Computed values

When CaYPd4Si2P2 (space group P4mm) (uniaxial strain ε = +3% along [110]) is calculated with HSE, the calculated band gap E_g is 0.0 eV. When MnFe3B4 (space group Pmm2) is calculated with MS-B86bl, the electronic DOS in a window of about ±0.4 eV centered on the Fermi energy is 0.469 states/eV per atom, the spin polarization P close to the Fermi level is -29.33 % and the largest local magnetic moment (spin contribution) is 2.409 Bohr magnetons. When MnCoNbSi2 (space group I-4m2) (fixed MnCoZrSi2 cell) is calculated with SOGGA, the electronic DOS in a window of about ±0.2 eV centered on the Fermi energy is 0.989 states/eV per atom, the spin polarization P close to the Fermi level is -47.74 % and the largest local magnetic moment (spin contribution) is 1.467 Bohr magnetons. We ran GGA-PBEsol on β-Li3TaO4 (space group C2/c) (-3% uniaxial strain along [100], other dimensions held) (remark: doubtful) and found that its hole effective mass m_h* harmonically averaged over directions is 1.770 m_0. We ran r²SCAN on gamma′-Ni3Al (space group Pm-3m) (-1% biaxial strain in the (001) plane) and found that its magnetization M is 0.2 Bohr magnetons per atom. Experiment gives unstrained Ni3Al (Pm-3m) a saturation moment per atom of 0.0563 μB (magnetization measurement). We ran GGA-PBEsol on Zr4Ru2NiGa (space group R-3m) and found that its average volume per atom is 17 Å3/atom. When Si5C2Sn3 (space group Cm) (at 5 GPa) is calculated with r²SCAN, the unit-cell edge length a is 13.38 angstrom, the cell length b is 3.251 angstrom, the cell length c is 9.833 angstrom, the ρ is 4.850 g/cm3, the average nearest-neighbor distance ⟨d_NN⟩ is 2.125 angstrom and the shortest Si–neighbor distance in the first coordination shell is 1.810 angstrom. We ran PET-OMAD-S (machine-learned potential) on In3GaTe3Se (space group Cm) (uniaxial strain ε = +1.5% along [010]) and found that its average volume per atom is 27 Å3/atom. When CrRePt6 (space group P4/mmm) is calculated with GGA-PBEsol, the formation energy is -0.1 eV/atom. When Zr2Zn3Al3 (space group Pmmm) is calculated with GAM, the electronic DOS in a window of about ±0.2 eV centered on the Fermi energy is 0.312 states/eV per atom. We ran r²SCAN on A15 V3Co (uniaxial strain ε = -3% along [001]) and found that its average volume per atom is 12 Å3/atom. When Ba4TiRu3O12 (space group R-3m) is calculated with MACE-MPA-0 (machine-learned potential) (remark: without LO-TO splitting), the highest phonon wavenumber at q = 0 (without LO–TO splitting) is 684 1/cm. When NaIO3 (space group Pm-3m) is calculated with PET-OMat-S (machine-learned potential), the average volume per atom is 14 Å3/atom. When NaIO3 (Pna21) is measured, the volume is 14.94 Å³/atom (diffraction). We ran TM on LiCu2TaSeS3 (space group Imm2) (remark: doubtful: it includes the strain energy of another functional's geometry) and found that its formation energy is -0.7 eV/atom. When C8H5ClN4 (space group P-1) ((001) biaxial strain, ε = +0.5%) is calculated with r²SCAN, the hole effective mass m_h* harmonically averaged over directions is 2.120 m_0. When Bi2Si3O9 (space group P63/m) ((10-10) biaxial strain, ε = +0.75%) is calculated with HSE, the calculated lowest direct bandgap is 5.068 eV. We ran r²SCAN on Nb2Re2STe7 (space group P3m1) (remark: doubtful) and found that its magnetization M is 0.3 Bohr magnetons per atom. We ran HSE on GdPd2Ga3 (space group P6/mmm) (on the lattice of GdPd2Al3) and found that its calculated band gap E_g is 0.0 eV. When Mg4ZrTiFe2Rh8 (space group I4/mmm) is calculated with GGA-PBEsol, the average volume per atom is 14 Å3/atom. When C6H12Se2 (space group P-1) (at p = 2 GPa) is calculated with TASK, the m_e* is 2.64 m_0. We ran HSE on Ba2AgMg4Al3 (space group P-4m2) and found that its formation energy is -0.1 eV/atom. We ran HSEsol on TiFePd2 (space group I4/mmm) and found that its B_0 is 183 GPa. When YNiAl4Ga2 (space group R-3m) is calculated with HSE, the average volume per atom is 19 Å3/atom. We ran MACE-MPA-0 (machine-learned potential) on Sr3Sc2O6 (space group I4/mmm) and found that its B_0 is 101 GPa. When CrSn2O6 (space group P42/mnm) (uniaxial strain ε = -0.8% along [110]) is calculated with LDA, the calculated band gap E_g is 0.0 eV. When La2Pd2Sn (space group P4/mbm) is calculated with MS-PBEl (remark: doubtful: it includes the strain energy of another functional's geometry), the formation energy is -0.9 eV/atom. We ran PET-MAD-S 1.6 (machine-learned potential) on TaRuAl (space group Amm2) and found that its formation energy is -0.4 eV/atom. When HfPd2NiGe2 (space group P-4m2) is calculated with AM05, the electronic DOS in a window of about ±0.2 eV centered on the Fermi energy is 0.666 states/eV per atom. When Ag3Cu3Sn2 (space group R3m) is calculated with PET-MAD-S 1.6 (machine-learned potential), the average volume per atom is 17 Å3/atom. We ran LDA on Nb2PdTe4 (space group C2/m) and found that its calculated band gap E_g is 0.0 eV. When V3C (space group Pmmn) is calculated with r²SCAN, the ρ is 5.922 g/cm3, the average nearest-neighbor distance ⟨d_NN⟩ is 1.995 angstrom, the unit-cell edge length a is 4.189 angstrom, the cell length b is 7.877 angstrom, the cell length c is 2.801 angstrom and the shortest interatomic distance involving V is 1.960 angstrom. When C10H8Cl2F2N2Pt (space group P-1) (at p = 1.5 GPa) is calculated with rVV10, the min. optical phonon freq. at Γ (imag. as negative) is 69.75 1/cm.